DFT results

Experimentally, unstrained YCo3 (R-3m) has an ordered moment of 0.65 μB (for Co, 50 K, neutron powder diffraction).
Task: estimate the LDA result for YCo$_3$ [R$\bar{3}$m, no. 166] (under biaxial strain of -2.4% in the (0001) plane).
Answer: mean density of states in a window of roughly ±0.4 eV centred on E$_F$ 1.496 states/eV per atom, spin polarisation in the vicinity of the Fermi level -30.42 % and largest local spin magnetic moment μ$_{spin}$ 1.016 μ_B

Q: What does r2SCAN give for Ti$_3$Nb$_3$Al$_2$C$_4$ [P3m1, no. 156]?
A: The mean density of states in a window of roughly ±0.4 eV centred on E$_F$ is 0.312 states/eV per atom.

Task: estimate the LDA+SOC result for Lu$_2$Bi$_2$AsCl [P3m1, no. 156] (under an applied pressure of 1 GPa).
Answer: mean density of states in a window of roughly ±0.4 eV centred on E$_F$ 0.668 states/eV per atom

Task: estimate the PBE result for Ba$_2$YTi$_3$O$_8$ [P4/mmm, no. 123] (+3% [001]/[100] shear strain).
Answer: mean density of states in a window of roughly ±0.4 eV centred on E$_F$ 0.321 states/eV per atom, strain-induced change in total energy 2.796 meV/atom and shear stress τ 2.280 GPa

Task: estimate the optB88-vdW result for V$_3$TaNb$_2$C$_6$ [P$\bar{6}$, no. 174].
Answer: mean density of states in a window of roughly ±0.4 eV centred on E$_F$ 0.518 states/eV per atom

Q: What does RPBE give for NbMo$_3$Se$_4$Te$_4$ [P3m1, no. 156] (remark: doubtful)?
A: The mean density of states in a window of roughly ±0.4 eV centred on E$_F$ is 0.281 states/eV per atom.

Q: What does r2SCAN+D3(BJ) give for WMo2ReS8 [No. 25] (+2% uniaxial strain along [100])?
A: The mean density of states in a window of roughly ±0.4 eV centred on E$_F$ is 0.245 states/eV per atom, the strain-induced change in total energy is 3.055 meV/atom and the tension-positive uniaxial stress is 2.622 GPa.

Q: What does PBEsol give for Hf$_3$Ta$_3$BC$_5$ [Cm, no. 8] ((001) in-plane biaxial strain of +1.6%, no out-of-plane cell relaxation)?
A: The mean density of states in a window of roughly ±0.4 eV centred on E$_F$ is 0.273 states/eV per atom, the strain-induced change in total energy is 12.45 meV/atom and the average in-plane normal stress (+ tensile, − compressive) is 10.23 GPa.

Q: What does PBE give for Ba2YCu3O8 [P4/mmm] (-3% biaxial strain in the (001) plane) (remark: doubtful)?
A: The mean density of states in a window of roughly ±0.4 eV centred on E$_F$ is 0.499 states/eV per atom.

Q: What does r2SCAN+rVV10 give for Ge2Si5C5 [Cm]?
A: The mean density of states in a window of roughly ±0.4 eV centred on E$_F$ is 0.120 states/eV per atom.

Task: estimate the PBEsol result for Mn2Fe3Ni7 [Fmmm].
Answer: mean density of states in a window of roughly ±0.4 eV centred on E$_F$ 1.136 states/eV per atom, spin polarisation in the vicinity of the Fermi level -4.82 % and largest local spin magnetic moment μ$_{spin}$ 2.746 μ_B

Task: estimate the PBE+D3(BJ) result for HfTi$_4$S$_5$Se$_5$ [P3m1, no. 156].
Answer: mean density of states in a window of roughly ±0.4 eV centred on E$_F$ 0.271 states/eV per atom